Simulation summary

At the PBEsol level, Au2As (space group Immm) shows a volume per atom of 19 Å³ per atom. According to rVV10, 1T-titanium ditelluride (space group P-3m1) has a volume per atom of 28 Å³ per atom. In experiments on TiTe2 (P-3m1), the volume is 26.76 Å³/atom (diffraction). According to HISS, In4GaSb5 (space group R3m) has a volume per atom of 33 Å³ per atom. At the LAK level, Ti2Ag (space group I4/mmm) shows a volume per atom of 18 Å³ per atom.